Experimentally, undoped BeO (wurtzite, P63mc) has a band gap of 10.6 eV. With PBEsol+D3(BJ), we obtain for F substituting for O in BeO (space group Pm-3n) (1 in 24) a calculated largest spacing between adjacent energy levels near the Fermi level of 5.219 eV and a calculated energy of the lowest unoccupied state relative to the highest occupied state of 0.000 eV.
Calculations on Zn substituting for Tl (next to 2 At and 4 Br) in Tl4Br3At (space group Cmmm) (1 in 16) with SCAN+rVV10 yield a calculated largest spacing between adjacent energy levels near the Fermi level of 1.161 eV and a calculated energy of the lowest unoccupied state relative to the highest occupied state of 0.681 eV.
Calculations on a copper substitutional on cadmium (CuCd) (next to 3 S and 1 Se) in ordered Mg0.25Cd0.75S0.75Se0.25 (space group P1) (substituted fraction x = 1/12) with B3PW91 (remark: doubtful) yield a calculated largest spacing between adjacent energy levels near the Fermi level of 1.242 eV and a calculated energy of the lowest unoccupied state relative to the highest occupied state of 1.242 eV.
When undoped SnS2 (P-3m1) is measured, the band gap is 2.28 eV (single crystal, 300 K, indirect, XPS and IPES). Calculations on Rh substituting for Sn in 2H-SnS2 (space group P-3m1) (1 in 9) with HSE06+D3(BJ) (remark: doubtful: the cells may be in different spin or electronic states, so their differences needn't come from the stated change) yield a calculated largest spacing between adjacent energy levels near the Fermi level of 2.048 eV.
Calculations on Zn substituting for Cd (next to 4 Se) in Cd4HgS3Se2 (space group Cm) (1 in 12) with r2SCAN0 yield a calculated largest spacing between adjacent energy levels near the Fermi level of 2.234 eV and a calculated energy of the lowest unoccupied state relative to the highest occupied state of 2.234 eV.
With PBEsol0, we obtain for Sb substituting for Ag in Ag2HgSnSe4 (space group Pmn21) (1 in 8) a calculated largest spacing between adjacent energy levels near the Fermi level of 1.588 eV and a calculated energy of the lowest unoccupied state relative to the highest occupied state of 1.588 eV.
Calculations on a neutral silicon-on-magnesium antisite (SiMg) in Mg6O8Si (space group Fm-3m) (60-atom supercell) with r2SCAN+rVV10 yield a calculated largest spacing between adjacent energy levels near the Fermi level of 3.531 eV and a calculated energy of the lowest unoccupied state relative to the highest occupied state of 2.281 eV.
With HSE06, we obtain for Bi substituting for Ge in pyrite-type GeN2 (space group Pa-3) (1 in 8) a calculated largest spacing between adjacent energy levels near the Fermi level of 1.404 eV and a calculated energy of the lowest unoccupied state relative to the highest occupied state of 0.000 eV.
With HSE06, we obtain for a chlorine substitutional on tellurium (ClTe) (next to 3 Na, 1 Sr and 2 Th) in Na2SrTe4Th (space group P2/m) (substituted fraction x = 1/16) a calculated largest spacing between adjacent energy levels near the Fermi level of 1.327 eV, a calculated energy of the lowest unoccupied state relative to the highest occupied state of 0.400 eV, a total spin moment m_s of the cell of 1 Bohr magnetons and a maximum local spin moment of 0.239 Bohr magnetons.
Calculations on an iodine substitutional on sulfur (IS) in ordered MgS0.5Se0.5 (space group I-42d) (10% I doping) with r2SCAN yield a calculated largest spacing between adjacent energy levels near the Fermi level of 3.551 eV and a calculated energy of the lowest unoccupied state relative to the highest occupied state of 0.000 eV.
Experiment gives undoped MgSe (zincblende, F-43m) a band gap of 4.0 eV. Calculations on a rhodium substitutional on magnesium (RhMg) in zinc-blende MgSe (12.5% Rh doping) with HSE06 yield a calculated largest spacing between adjacent energy levels near the Fermi level of 1.611 eV, a calculated energy of the lowest unoccupied state relative to the highest occupied state of 1.611 eV, a total spin moment m_s of the cell of 3 Bohr magnetons and a maximum local spin moment of 1.966 Bohr magnetons.
With PBEsol, we obtain for a neutral S vacancy (next to 2 Cd and 2 Hg) in CdHg2S3 (space group I-4m2) (30-atom cell) a calculated largest spacing between adjacent energy levels near the Fermi level of 0.793 eV and a calculated energy of the lowest unoccupied state relative to the highest occupied state of 0.793 eV.